When antiperovskite Ca3SnO [Pm-3m] is calculated with DFT (r2SCAN), the frequency of the lowest Γ-point optical mode (negative values denote imaginary frequencies) is 120.3 cm⁻¹.

When half-Heusler TiIrAs is calculated with DFT (LDA), the frequency of the lowest Γ-point optical mode (negative values denote imaginary frequencies) is 209.1 cm⁻¹.

When TiW2CN2 [No. 156] is calculated with hybrid DFT (HSE06), the K_0 is 360 GPa.

When Li2InGaTe4 [No. 82] (at a pressure of 8 GPa) is calculated with HSEsol, the calculated VBM–CBM gap is 2.3 eV.

We ran r2SCAN+D3(BJ) on 3R-MoSe2 [R3m] and found that its frequency of the lowest Γ-point optical mode (negative values denote imaginary frequencies) is 171.1 cm⁻¹.

We ran rMS-RPBEl on Pt2SiGe3 [No. 224] and found that its formation energy per atom is -0.4 eV per atom.

We ran DFT (r2SCAN) on D023 Pd3In (+2% equibiaxial strain in (100), other strain components zero) and found that its frequency of the lowest Γ-point optical mode (negative values denote imaginary frequencies) is 85.53 cm⁻¹.

When PdPt3Sn4 [No. 6] is calculated with DFT (r2SCAN), the formation energy per atom is -0.5 eV per atom.

We ran DFT (r2SCAN) on InAl2As2Bi [No. 156] (using the InAl2As2Sb cell parameters) (remark: without LO-TO splitting) and found that its highest-frequency Γ mode without LO–TO splitting is 371 cm⁻¹.

When CaMnRhP2 [No. 119] is calculated with hybrid DFT (HSE06), the average DOS within approximately ±0.4 eV of the Fermi level is 0.288 states/eV per atom.

We ran PET-MAD-S 1.6 (machine-learned potential) on AlInGaBSb3As [No. 6] and found that its K_0 is 57 GPa.

We ran optPBE-vdW on Zn2GaPN4 [I-4] (+3% biaxial strain in the (001) plane, other dimensions held) and found that its E(ε) − E(0) is 21.68 meV atom⁻¹ and its direction-averaged in-plane stress σ_ip (positive for tension) is 9.987 GPa.

When Sc2ZnSnO6 [No. 146] is calculated with rigid-ion Morse (force field), the frequency of the lowest Γ-point optical mode (negative values denote imaginary frequencies) is 134.3 cm⁻¹.

We ran DFT (PBEsol) on MgCd2Zn5Se8 [P3m1] and found that its frequency of the lowest Γ-point optical mode (negative values denote imaginary frequencies) is 19.23 cm⁻¹.

We ran HISS on Ta2Nb2Pt [No. 8] and found that its calculated VBM–CBM gap is 0.0 eV.

When MgHg2Zn3S6 [No. 8] is calculated with hybrid DFT (HSE06), the calculated VBM–CBM gap is 2.1 eV.

When Ge3S5Se [No. 8] (+2% isotropic strain within the (001) plane) is calculated with SCAN+rVV10, the calculated VBM–CBM gap is 0.4 eV.

When Mg6ZnGa [Pm-3] is calculated with DFT (PBEsol) (remark: without LO-TO splitting), the highest-frequency Γ mode without LO–TO splitting is 390 cm⁻¹.

When LaAu5Zn [No. 119] is calculated with DFT (PBEsol), the frequency of the lowest Γ-point optical mode (negative values denote imaginary frequencies) is 30.25 cm⁻¹, the phonon contribution to the basal-plane electrical resistivity at 300 K is 27.92 μΩ·cm, the ρ_ph(300 K) along c is 27.13 μΩ·cm, the electron-phonon coupling strength λ is 0.392 and the electronic mean free path at T = 300 K is 6.703 nm.

We ran OFR2 on HfTiMnPt [No. 99] and found that its average DOS within approximately ±0.2 eV of the Fermi level is 0.594 states/eV per atom and its average Fermi velocity is 3.968 10⁵ m/s.

We ran DFT (r2SCAN) on TiVMoIr [No. 216] and found that its V/N is 14 Å^3/atom.

We ran DFT (r2SCAN) on Y4CuZn [P4/mmm] (remark: without LO-TO splitting) and found that its highest-frequency Γ mode without LO–TO splitting is 146 cm⁻¹.

When CdZn3Te4 [P-4m2] (+0.8% biaxial strain in the (001) plane) is calculated with DFT (PBEsol), the E(ε) − E(0) is 0.672 meV atom⁻¹ and the direction-averaged in-plane stress σ_ip (positive for tension) is 0.454 GPa.

We ran PET-OMat-S (machine-learned potential) on Ta2Ni [I4/mmm] and found that its V/N is 16 Å^3/atom. In the lab, Ta2Ni (I4/mcm) shows a volume of 15.69 Å³/atom (diffraction).